Formula  Space group  System  Theory  Remark  Result  measured
NbC  P-6m2  -  PET-OMAD-S (machine-learned potential)  -  formation energy per atom -0.25 eV atom⁻¹  NbC (Fm-3m): formation enthalpy = -33.4 kcal/mol (298 K)
Mo3WTe8  Pmm2  under uniaxial strain of -1% in the [001] direction  rev-vdW-DF2  doubtful  directionally averaged hole effective mass (harmonic mean) 0.663 mₑ  -
YInO3  R32  -  DFT-LDA  -  formation energy per atom -3.00 eV atom⁻¹  -
ZnGeN2  R-3m  (10-10) biaxial strain, ε = +1.5%  r²SCAN  doubtful  directionally averaged hole effective mass (harmonic mean) 0.618 mₑ  -
violarite (Ni2FeS4)  -  (110) biaxial strain, ε = -1%  GGA-PBEsol  -  cell volume per atom 14.0 Å^3/atom  unstrained Ni2FeS4 (Fd-3m): volume = 15.14 Å³/atom (diffraction)
Ta7ZrC8  I4/mmm  -  GGA-PBE  doubtful  DOS within ~0.4 eV of EF 0.293 states/eV per atom  -
Co8NbW2Ti  R3m  -  r²SCAN  doubtful  cell volume per atom 12.5 Å^3/atom  -
PbMgAs2  P3m1  -  PBEsol+D3  -  theoretical VBM–CBM gap 0.00 eV  -
Pb2ZrTiO6  R3m  -  GGA-PBEsol  -  theoretical VBM–CBM gap 2.57 eV  -
FeMn5Si2  Amm2  -  SevenNet-0 (machine-learned potential)  doubtful: it relaxed to a cell whose proportions differ from the given one's by over 8%  formation energy per atom -0.31 eV atom⁻¹  -
ZnMgO2  P3m1  under uniaxial strain of -1% in the [0001] direction  HSE06@PBE  -  theoretical VBM–CBM gap 3.42 eV  Mg0.5Zn0.5O (alloy): band gap = 4.5 eV (film)
SnZrSr2O6  Fm-3m  -  rigid-ion Morse (force field)  -  cell volume per atom 13.9 Å^3/atom  -